Simulation summary

Crystal	Space group	Case	Functional	Remark	Top optical phonon [cm⁻¹]	measured
Cr4C3N	Pm-3m	-	PET-OMat-S (machine-learned potential)	not the ground state; without LO-TO splitting	553	-
CaGeO6Ti2	Fm-3m	under an applied pressure of 3 GPa	PBEsol	without LO-TO splitting	904	-
O2Zr	P4_2/nmc	+1% strain applied along the [110] axis	rigid-ion Morse (force field)	doubtful; without LO-TO splitting	911	unstrained O2Zr (tetragonal, P42/nmc): highest zone-centre phonon 648 cm⁻¹ (powder, Raman spectroscopy)
ordered Ga0.75In0.25N	P3m1	-	PBEsol	without LO-TO splitting	705	-
ordered Ge0.625Si0.375	P3m1	-	GFN1-xTB (tight binding)	without LO-TO splitting	430	-
2H-GaSb	-	+1% equibiaxial strain in (10-10)	PET-OMat-S (machine-learned potential)	without LO-TO splitting	207	unstrained GaSb (zinc blende, F-43m): highest zone-centre phonon 225.6 cm⁻¹ (Raman scattering)
AlGa2N3	P6_3mc	+2.25% shear, axes [0001] and [11-20]	PBEsol	without LO-TO splitting	801	-
FeTaSe4	-	sheet, +3.6% uniaxial strain along a shortest lattice vector, other dimensions held	PBE	without LO-TO splitting	304	-
ordered In0.5GaAl0.5O3	R3	-	MACE-MPA-0 (machine-learned potential)	without LO-TO splitting	644	-
HfMoCN	P3m1	-	PET-MAD-S 1.6 (machine-learned potential)	without LO-TO splitting	690	-
cubic O3SrTi	Pm-3m	-1% equibiaxial strain in (001)	PBE	without LO-TO splitting	530	unstrained O3SrTi (cubic perovskite, Pm-3m): highest zone-centre phonon 546 cm⁻¹ (earlier experimental reports)
AsGa6P5	P3m1	-	r²SCAN	without LO-TO splitting	388	-
Al3Cu2	P-3m1	-	EAM (force field)	without LO-TO splitting	300	-
ordered Sn0.25Ge0.25Si0.5O2	Cmm2	-	SevenNet-l3i5 (machine-learned potential)	without LO-TO splitting	843	-
PtSi	P2_13	-	PBE	without LO-TO splitting	289	-
zinc-blende AlP	F-43m	under an applied pressure of 1.5 GPa	PBEsol	without LO-TO splitting	444	AlP (F-43m) at ambient pressure: zone-centre TO phonon 54.6 meV (300 K)